First-principles data

With DFT-HSE06, we obtain for CdZnSeS (space group R3m, rhombohedral) a calculated lowest direct bandgap of 2.19 eV and a calculated electronic band gap Eg with SOC included of 2.09 eV. Measurements on Cd0.5Zn0.5S0.5Se0.5 (wurtzite, P63mc) find a band gap of 2.45 eV (film, 300 K, optical transmission) and a band gap of 2.43 eV (film, 300 K, optical transmission). With DFT-HSE06, we obtain for Bi3InSe6 (space group R3m, rhombohedral) a calculated lowest direct bandgap of 0.97 eV and a calculated electronic band gap Eg with SOC included of 0.31 eV. In experiments on Bi1.5In0.5Se3 (alloy, R-3m), the band gap is 0.6 eV (film, optical).